Computed values

MnFe (Pm$\bar{3}$m), neutral Fe on the Mn site (Fe$_\text{Mn}$), 32-site supercell, μ_Fe at the Fe-rich limit
functional: GGA-PBEsol
formation energy: 0.1 eV

Zn$_{2}$NiCu (P4/mmm)
functional: GGA-PBEsol
remark: doubtful
lattice constant a: 2.649 Å
lattice constant c: 3.398 Å

rutile GeO2 (P42/mnm), (110) surface, 15.6 Å film
functional: r2SCAN+rVV10
remark: doubtful: it includes the strain energy of another functional's geometry
surface energy: 1.5 J/m²

WNbS$_{3}$Se (Cm), two-dimensional (2D) nanosheet, 2 ML
functional: r2SCAN+D3(BJ)
density of states within about 0.2 eV of the Fermi level: 0.425 states/eV per atom

CaF2-type NiSi$_{2}$(111) slab, film 15.6 angstroms in thickness
functional: LDA
density of states at the Fermi level: 0.334 states/eV per atom

chalcopyrite GaCuSe$_{2}$(110) slab (I$\bar{4}$2d), film 3.9 angstroms in thickness
functional: GGA-PBEsol
surface energy: 0.4 J/m²

BiSbTe$_{3}$ (P2$_{1}$/m), two-dimensional (2D) nanosheet, layer count 1
functional: HSE06@PBE
ionization energy: 5.3 eV

LaNi2As2 (P4/nmm)
functional: GGA-PBE
volume: 17 Å³ per atom

AlIn$_{2}$Sb$_{3}$(100) slab (I$\bar{4}$m2), film 9.1 angstroms in thickness
functional: HSE06@PBE
calculated band gap: 1.2 eV

W(111) slab, film 14.6 angstroms in thickness
functional: GGA-PBEsol
density of states within about 0.2 eV of the Fermi level: 0.434 states/eV per atom

GaS, neutral Ga-on-S antisite in a sheet, 36-atom cell
functional: HSE
remark: doubtful
electron affinity: 5.0 eV

wurtzite AlP (P63mc), (11-20) surface, 11.7 Å film
functional: GGA-PBE
electron affinity: 3.9 eV

HfZrWN3 (Imm2), (010) surface, 8.9 Å film
functional: PET-OMat-S (machine-learned potential)
surface energy: 1.0 J/m²

ZnHgSTe (P3m1)
functional: LAK
remark: doubtful: it includes the strain energy of another functional's geometry
energy of mixing from Zn2STe and Hg2STe in the P3m1 structure: -4.954 meV/atom

Cu3Au-type Pt$_{3}$V
functional: GGA-PBEsol
lattice constant a: 3.865 Å
measured: a = 3.87 Å (diffraction)

MnNaP(100) slab (P4/nmm), film 5.6 angstroms in thickness
functional: LDA
work function: 3.1 eV

SrIrO3 (Cmcm), neutral Sr vacancy, 30-atom cell, from the pure elements
functional: r2SCAN+rVV10
remark: doubtful: it includes the strain energy of another functional's geometry
formation energy: 6.7 eV

Sc$_{5}$YN$_{6}$ (C2/m)
functional: GGA-PBE
remark: doubtful: the gap is so narrow that the bands may be crossed or inverted
calculated smallest direct gap: 0.794 eV

L11 CuNi(11$\bar{2}$0) slab, film 7.5 angstroms in thickness
functional: GGA-PBEsol
remark: doubtful: it includes the strain energy of another functional's geometry
surface energy: 2.4 J/m²

MnMg$_{6}$LiO$_{8}$ (P4/mmm), neutral vacant O site (Va$_\text{O}$) (next to 4 Mg and 2 Mn), relative to the pure elements, supercell of 32 atoms
functional: revPBE
remark: doubtful: it includes the strain energy of another functional's geometry
formation energy: 4.5 eV

NiCoTiSi$_{3}$ (R3m), Sc-for-Ti substitution (Sc$_\text{Ti}$), at a (0001) biaxial strain of -1% (ordered structure's axes), site fraction 1/4
functional: GGA-PBE
substitution energy: 0.6 eV

Ti4Si3Ge (P2/m), neutral Ge-on-Si antisite (next to 2 Ge, 2 Si and 8 Ti), 32-atom cell, from the pure elements
functional: SCAN
remark: doubtful: it includes the strain energy of another functional's geometry
formation energy: -0.1 eV

Co, (111)-oriented film, around 8 Å in thickness
functional: GGA-PBE
magnetic moment: 1.7 μB per atom

KCdSb (P4/nmm), S substituting for Sb, 1 in 8
functional: TPSS
calculated gap between filled and empty levels: 0.000 eV